Computed values

Calculations on Zn6S5Se in P3m1 (-3% biaxial strain in the (0001) plane, other dimensions held) with HSE06@PBE yield a theoretical VBM–CBM gap of 2.87 eV.
With PBE+U, we obtain for cuprite (cuprous oxide) a theoretical VBM–CBM gap of 0.79 eV. Measurements on it find a band gap of 2.17 eV (cuprite).
Calculations on a freestanding sheet of BiSb3S6 with HSE (remark: doubtful) yield an electron affinity of 3.66 eV.
Calculations on rhombohedral Ru4Pb3Si in R3 with r²SCAN yield a D_calc of 12.36 g cm⁻³, an average nearest-neighbor distance ⟨d_NN⟩ of 2.512 Å, a lattice constant a of 7.523 Å, a unit cell dimension c of 8.668 Å and an average distance from the Pb site to its 13 nearest neighbors of 3.025 Å.
Calculations on trigonal GeSi5 in P3m1 (at 2 GPa) with GGA-PBEsol yield a lowest optical-branch frequency at the BZ center (negative for an imaginary mode) of 78.48 1/cm.
Calculations on monoclinic silica in C2/c (-3% uniaxial strain along [010]) with GGA-PBEsol yield a longest O–neighbour distance in the first coordination sphere of 1.625 Å and a mean lateral strain ε_lat of -0.876 %.
With GGA-PBE, we obtain for orthorhombic cesium lead bromide in Amm2 (remark: doubtful: it includes the strain energy of another functional's geometry) an E − E(Pnma) of 4.95 meV/atom.
Calculations on tetragonal ordered CsCl0.5Br0.5 in P4mm (-1.5% biaxial strain in the (001) plane, other dimensions held) with PBE0@PBE yield a theoretical VBM–CBM gap of 6.41 eV.
With GGA-PBE, we obtain for tetragonal Li2VS2 in P-4m2 a magnetic moment of 0.60 Bohr magnetons per atom.
With r²SCAN, we obtain for AuSn2Sb2 in C2/c a N(E) within ~0.2 eV of E_F of 0.386 states/eV per atom.
Calculations on orthorhombic Ba2ScTaO6 in Amm2 with MACE-MPA-0 (machine-learned potential) yield a B_0 of 125 GPa.
With GGA-PBEsol, we obtain for CuSn4P3 in P-6m2 (at 1 GPa) a N(E) within ~0.2 eV of E_F of 0.464 states/eV per atom.
With SevenNet-0 (machine-learned potential), we obtain for trigonal La2S2Te in P-3m1 a lowest optical-branch frequency at the BZ center (negative for an imaginary mode) of 68.29 1/cm.
Calculations on monoclinic ordered Y3Ta0.5Nb0.5O7 in C2/m (+0.75% biaxial strain in the (010) plane) with GGA-PBE yield a volume per atom of 13.5 Å³ per atom.
Calculations on elpasolite CLYC in Fm-3m (+1% uniaxial strain along [110]) with r²SCAN yield a lowest optical-branch frequency at the BZ center (negative for an imaginary mode) of 45.30 1/cm, a one-third of the trace of the high-frequency dielectric tensor of 2.800 and a mean long-wavelength refractive index of 1.673. When unstrained Cs2LiYCl6 (Fm-3m) is measured, the refractive index is 1.81 (at 305 nm).
Calculations on hexagonal Nb4CN3 in P-6m2 with GGA-PBE yield a N(E) within ~0.4 eV of E_F of 0.428 states/eV per atom.
Calculations on GeHfO4 in P63mc with r2SCAN+D3(BJ) (remark: doubtful) yield a hole eff. mass (directional harmonic avg.) of 2.957 m0.
With r²SCAN, we obtain for Sr2WTeO8 in I-4 (remark: doubtful) a hole eff. mass (directional harmonic avg.) of 3.471 m0.
Calculations on tetragonal KBiO2 in P4mm with LDA (remark: doubtful: the cell is unstable against strain in DFT) yield an elastic stiffness c11 of 67.45 GPa, an elastic stiffness c12 of 123.6 GPa, an elastic stiffness c13 of 29.68 GPa, an elastic stiffness c33 of 53.72 GPa and an elastic stiffness c44 of 28.56 GPa.
Calculations on rhombohedral GeSc2Se2Te2 in R-3m with LDA yield a volume per atom of 25.3 Å³ per atom.
Calculations on NiCo2B in Pnma (+0.75% biaxial strain in the (001) plane) with optB88-vdW yield a magnetic moment of 0.58 Bohr magnetons per atom.
With MACE-MPA-0 (machine-learned potential), we obtain for trigonal PbNbAsO6 in P312 a lowest optical-branch frequency at the BZ center (negative for an imaginary mode) of 57.50 1/cm.
With PET-MAD-S 1.6 (machine-learned potential), we obtain for monoclinic HfTi5C3N3 in Cm (+3.6% biaxial strain in the (100) plane) a volume per atom of 10.8 Å³ per atom.
Calculations on a freestanding sheet of bismuth selenide with GGA-PBE yield an ionization energy of 5.67 eV.